{"formula": "ordered Ge₀.₂₅Si₀.₇₅C", "sg": "No. 156", "xc": "CHGNet 0.3.0 (machine-learned potential)", "mean atomic volume [Å³ per atom]": 11.1}
{"formula": "Na2Ta2O3S3", "sg": "R3", "xc": "r2SCAN meta-GGA", "mean atomic volume [Å³ per atom]": 16.3}
{"formula": "Mg2Cd2SSeTe2", "sg": "Pmm2", "case": "-1% biaxial strain in the (001) plane", "xc": "r2SCAN meta-GGA", "mean atomic volume [Å³ per atom]": 29.6}
{"formula": "Bi5AsSe3Te3", "sg": "P3m1", "xc": "r2SCAN+rVV10", "mean atomic volume [Å³ per atom]": 31.0}
{"formula": "ordered Sn₀.₃₇₅Ge₀.₃₇₅Si₀.₂₅", "sg": "No. 25", "case": "uniaxial strain ∥ [010]: -1%", "xc": "DFT (PBEsol)", "mean atomic volume [Å³ per atom]": 26.1}
{"formula": "Zn₂HfSiO₆", "sg": "No. 146", "xc": "PBE+U", "mean atomic volume [Å³ per atom]": 10.3}
{"formula": "WMoSe₂Te₂", "sg": "No. 187", "xc": "PBE+rVV10L", "mean atomic volume [Å³ per atom]": 23.1}
{"formula": "TlAg2I3", "sg": "Cmcm", "xc": "DFT (PBEsol)", "mean atomic volume [Å³ per atom]": 34.8}
{"formula": "wurtzite InSb", "case": "(11-20)-plane biaxial strain: -1%", "xc": "PBE+D3(BJ)", "mean atomic volume [Å³ per atom]": 34.6, "lab value": "unstrained InSb (F-43m): volume 33.98 Å³/atom (diffraction)"}
{"formula": "rock-salt ScN", "case": "uniaxial strain ∥ [001]: +3%", "xc": "MACE-MPA-0+D3(BJ) (machine-learned potential)", "mean atomic volume [Å³ per atom]": 11.4, "lab value": "unstrained ScN (Fm-3m): volume 11.46 Å³/atom (diffraction)"}
{"formula": "WSe₃", "sg": "No. 221", "xc": "PET-MAD-S 1.6 (machine-learned potential)", "mean atomic volume [Å³ per atom]": 29.2}
{"formula": "ordered In₀.₇₅Al₀.₂₅N", "sg": "No. 6", "case": "(001)-plane biaxial strain: +3%", "xc": "r2SCAN meta-GGA", "mean atomic volume [Å³ per atom]": 14.7}
{"formula": "ilmenite-type ZnGeO3", "sg": "R-3", "xc": "rigid-ion Morse (force field)", "mean atomic volume [Å³ per atom]": 9.7}
{"formula": "ordered In₀.₅Ga₀.₅P", "sg": "No. 31", "xc": "GFN1-xTB (tight binding)", "mean atomic volume [Å³ per atom]": 24.0}
{"formula": "SiO₂", "sg": "No. 141", "xc": "non-SCC DFTB (tight binding)", "mean atomic volume [Å³ per atom]": 8.2, "lab value": "SiO2 (P3121): volume 12.58 Å³/atom (diffraction)"}
{"formula": "Zn2BiNbN4", "sg": "Pm", "case": "-1.5% biaxial strain in the (010) plane", "xc": "DFT (PBEsol)", "mean atomic volume [Å³ per atom]": 12.8}
{"formula": "WN", "sg": "P63/mmc", "xc": "DFT (PBEsol)", "mean atomic volume [Å³ per atom]": 9.9, "lab value": "WN (P-6m2): volume 10.23 Å³/atom (diffraction)"}
{"formula": "Cd₂HgF₆", "sg": "No. 71", "xc": "DFT-LDA", "mean atomic volume [Å³ per atom]": 12.8}
{"formula": "Ga₂AlP₂Sb", "sg": "No. 156", "xc": "r2SCAN+rVV10", "mean atomic volume [Å³ per atom]": 22.8}
{"formula": "rock-salt HfC", "sg": "No. 225", "xc": "DFT (PBEsol)", "mean atomic volume [Å³ per atom]": 12.2}
{"formula": "LiYTe₂", "sg": "No. 160", "xc": "PET-OMat-S (machine-learned potential)", "mean atomic volume [Å³ per atom]": 37.6}
{"formula": "Fe₂Co₂PtNi", "sg": "No. 99", "xc": "DFT (PBE)", "mean atomic volume [Å³ per atom]": 12.1}
{"formula": "Mg₂TlIn", "sg": "No. 216", "xc": "rSCAN", "mean atomic volume [Å³ per atom]": 24.9}
{"formula": "Ag₂TaNbO₆", "sg": "No. 146", "case": "(11-20)-plane biaxial strain: +1.6%", "xc": "r2SCAN meta-GGA", "mean atomic volume [Å³ per atom]": 12.4}
{"formula": "ordered Sn₀.₂₅Si₀.₇₅O₂", "sg": "No. 5", "xc": "DFT (PBEsol)", "mean atomic volume [Å³ per atom]": 15.6}
{"formula": "NbTi3O8", "sg": "P2/m", "xc": "DFT (PBEsol)", "mean atomic volume [Å³ per atom]": 10.6}
{"formula": "ordered AlAs₀.₅Sb₀.₅", "sg": "No. 115", "xc": "optB88-vdW", "mean atomic volume [Å³ per atom]": 22.4}
{"formula": "CaGeCO", "sg": "No. 156", "xc": "MACE-MPA-0 (machine-learned potential)", "mean atomic volume [Å³ per atom]": 17.0}
{"formula": "rock-salt MoC", "xc": "PET-OMat-S (machine-learned potential)", "mean atomic volume [Å³ per atom]": 10.4}
{"formula": "In₂ScAlN₄", "sg": "No. 8", "case": "uniaxial strain ∥ [100]: +2%", "xc": "r2SCAN meta-GGA", "mean atomic volume [Å³ per atom]": 14.0}
{"formula": "PbS₂", "sg": "No. 137", "xc": "PET-MAD-S 1.6+D3(BJ) (machine-learned potential)", "mean atomic volume [Å³ per atom]": 26.4}
{"formula": "Sr4ZrTi3O12", "sg": "Pmmm", "case": "at 4 GPa", "xc": "rigid-ion Morse (force field)", "mean atomic volume [Å³ per atom]": 12.4}